At the r2SCAN+rVV10 level, Na2ReO3 in P63/mcm shows a computed band gap of 2.22 eV.

According to r2SCAN, SrIr4Ge5As in I222, orthorhombic (treated as non-magnetic) has a computed band gap of 0.00 eV.

At the HSE06 level, Ga2SiTe in P-4m2, tetragonal shows a computed band gap of 0.80 eV.

According to DD-RSH-CAM with spin-orbit coupling, Mg3Se2S in Cc has a computed band gap of 4.71 eV.

According to an optimally tuned hybrid with spin-orbit coupling, CuPt-ordered Ga0.5Al0.5As has a computed band gap of 1.88 eV.

At the HSE06 level, AgH7C5O2 in P21/c, monoclinic shows a computed band gap of 3.91 eV.

According to HSE06, Pr15ScI16O80 in C2 (remark: 4f levels left out) has a computed band gap of 3.14 eV.

At the r2SCAN+rVV10 level, K2Sb4S7 in C2/c, monoclinic shows a computed band gap of 1.60 eV.

According to HSE06, Pt15RuSe16 in Fmmm, orthorhombic has a computed band gap of 0.91 eV.

At the r2SCAN+rVV10 level, Ba2HfO4 in I4/mmm, tetragonal (treated as non-magnetic) shows a computed band gap of 3.76 eV.

According to HSE06, Sb2SiO5 in Cmc21, orthorhombic has a computed band gap of 4.37 eV.

According to HSE06, In2GeTe in I-42d has a computed band gap of 0.39 eV.

At the HSE06 level, KZnPO4 in P21 shows a computed band gap of 5.63 eV.

At the HSE06 level, SbO(AsO4) in P212121 shows a computed band gap of 3.94 eV.

At the r2SCANh level, chalcopyrite CuGaTe2 shows a computed band gap of 1.33 eV. As measured, it has a band gap of 1.24 eV (at about 300 K).

At the r2SCAN level, Ag18RhN6Se5O18 in P1, triclinic shows a computed band gap of 0.25 eV.

At the HSE06 level, BaMnO4 in Pnma, orthorhombic shows a computed band gap of 1.88 eV.

According to G0W0 with spin-orbit coupling, K3NaSe2 in Ibam has a computed band gap of 3.90 eV.

According to HSE06, K4BaTa6Si4O26 in Amm2 has a computed band gap of 4.57 eV.

According to r2SCAN+rVV10, SbTeSe4 in P-1, triclinic has a computed band gap of 0.13 eV.

At the r2SCAN level, GaAl2As3 in Cc, monoclinic shows a computed band gap of 1.79 eV.

At the r2SCAN level, ordered ZnSe0.25S0.75 in R3m, rhombohedral shows a computed band gap of 2.13 eV.

According to HSE06, LiGdP4O12 in C2/c has a computed band gap of 8.08 eV.

According to HSEsol, ordered MgGa2Te2Se1.875S0.125 in P1, triclinic has a computed band gap of 2.35 eV.

According to DD-r2SCANH with spin-orbit coupling, CsPaO3 in Pm-3m, cubic has a computed band gap of 4.77 eV.

According to r2SCAN+rVV10, Co3Ga2Ge2 in Immm, orthorhombic has a computed band gap of 0.00 eV.

According to HSE06, LaGaSe2 in Pm, monoclinic has a computed band gap of 0.95 eV.

At the HSE06 level, Ga27As25N2 in P1, triclinic shows a computed band gap of 0.86 eV.

At the r2SCAN level, Ni3O2(O2)3 in R-3 shows a computed band gap of 0.00 eV.

According to HSE06, ordered Ba0.5Sr0.5ZrO3 in I4mm, tetragonal has a computed band gap of 4.78 eV.

At the r2SCAN level, ordered ZnSe0.5S0.5 in P-4m2, tetragonal (treated as non-magnetic) shows a computed band gap of 2.17 eV.

According to r2SCAN, Ta11O2 in P1, triclinic has a computed band gap of 0.00 eV.